Calculated properties

NbNiAl2 (I-4m2), +1% uniaxial strain along [100] by PBE → volume 14.8 Å³ per atom
As1 Cl1 Ga1 Li1 (I212121, orthorhombic), at 6 GPa by PBEsol (remark: doubtful) → mean electronic relative permittivity 7.131
Hf3 S5 Se3 Zr1 (Cm, monoclinic) by PBE+D3(BJ) → mean electron mass 0.50 electron masses
SrPt2As2 (P4/nmm) by PBEsol (remark: doubtful) → density of states within about 0.2 eV of the Fermi level 0.619 states/eV per atom
Cl4 Zr1 (P2/c, monoclinic) by LDA → volume 24.8 Å³ per atom [experimental value: volume = 27.82 Å³/atom (diffraction)]
wolframite-type ScNbO4 (P2/c, monoclinic) by PBE (remark: doubtful: it includes the strain energy of another functional's geometry) → energy of formation -2.99 eV per atom
NiAgAl2 (R3m), +3% biaxial strain in the (0001) plane by r2SCAN → calculated band gap 0.00 eV
Mg1 O2 Sn1 (P4mm, tetragonal), at 2 GPa by PBE+D3(BJ) → hole mass (harmonic mean over directions) 0.906 m_e
Cd2 S1 Se1 (P3m1, trigonal), +0.5% strain applied along the [0001] axis by PBEsol → calculated smallest direct gap 0.648 eV
Sn2GeSi5 (R3m), +2% biaxial strain in the (100) plane, other dimensions held by PET-OMat-S (machine-learned potential) → energy relative to the unstrained cell 9.296 meV/atom, mean in-plane stress, positive in tension 2.902 GPa
Cs2 F6 In1 Li1 (Fm-3m, cubic) by HSE06@PBE → calculated smallest direct gap 7.418 eV
H2 K1 O3 P1 S1 (Cm, monoclinic), (100) plane strained biaxially by +2% by PBE (remark: doubtful) → hole mass (harmonic mean over directions) 7.570 m_e
cubic CsPbCl3 (Pm-3m, cubic) by r2SCAN+D3(BJ) → mean electron mass 0.28 electron masses
Al1 B1 P2 (Amm2, orthorhombic) by LDA → energy of formation 0.18 eV per atom
Al1 B5 P6 (P-62m, hexagonal) by rVV10 → mean electron mass 0.30 electron masses
C2 N4 O1 Y2 (C2/c, monoclinic), (001) plane strained biaxially by +0.5% by MACE-MPA-0 (machine-learned potential) → volume 12.7 Å³ per atom
Pb3 Sr1 (Pm-3m, cubic), (001) plane strained biaxially by -3% by PBEsol → mean in-plane stress, positive in tension -2.246 GPa
Pb1 Se1, 2D form, strained +1% along both in-plane axes by LDA → electron affinity 3.60 eV
Fe3 Ni1 Pt1 Ru1 (P3m1, trigonal) by LDA (remark: not the ground state) → net moment 1.09 μB per atom
alpha-Sn by GFN1-xTB (tight binding) → volume 34.4 Å³ per atom [experimental value: volume = 34.19 Å³/atom (diffraction)]
face-centered cubic Ta by BLYP → calculated band gap 0.00 eV [experimental value: Ta (phase not stated): band gap = 0 eV (a metal, no gap)]
Ge1 Sb2 Se1 Te3, 2D form, strained +1.5% along both in-plane axes by LDA (remark: doubtful) → electron affinity 5.27 eV
Cd1 La1 O4 Sc1 (I4mm, tetragonal) by r2SCAN → energy of formation -2.48 eV per atom
orthorhombic LuCrO3, at 3 GPa by PET-OMat-S+D3(BJ) (machine-learned potential) (remark: not the ground state) → lowest optical phonon at the zone centre (negative if imaginary) 77.91 cm⁻¹
Ga4TeSeS2 (P3m1) by PBE+D3(BJ) → density 4.685 g/cm³, mean distance to the nearest neighbour 2.450 Å, lattice constant a 3.778 Å, lattice constant c 31.52 Å, mean distance from the Ga site to its 4 nearest neighbours 2.468 Å
Ag1 Gd1 S1 Se1 (I41md, tetragonal) by PBEsol → lattice constant a 5.514 Å, lattice constant c 11.95 Å, density 6.876 g/cm³, mean distance to the nearest neighbour 2.664 Å
Ge6 Si3 Sn5 (R3m, rhombohedral) by GFN1-xTB (tight binding) → volume 26.7 Å³ per atom
Si5C4Ge (I-4), +1% biaxial strain in the (001) plane by PBE → energy relative to the unstrained cell 2.462 meV/atom, mean in-plane stress, positive in tension 3.190 GPa
S3 Te5 W4 (P3m1, trigonal) by LDA → volume 21.2 Å³ per atom
Fe5 Ni3 Sm4 (P63/mmc, hexagonal) by PBE → lattice constant a 5.243 Å, lattice constant c 16.59 Å
Cd1 Mg1 Te3 Zn1 (P3m1, trigonal) by PBE → bulk modulus 37 GPa
Al1 Cu1 (Pm-3m, cubic) by PBE → volume 13.4 Å³ per atom [experimental value: Al1 Cu1 (C2/m): volume = 14.03 Å³/atom (diffraction)]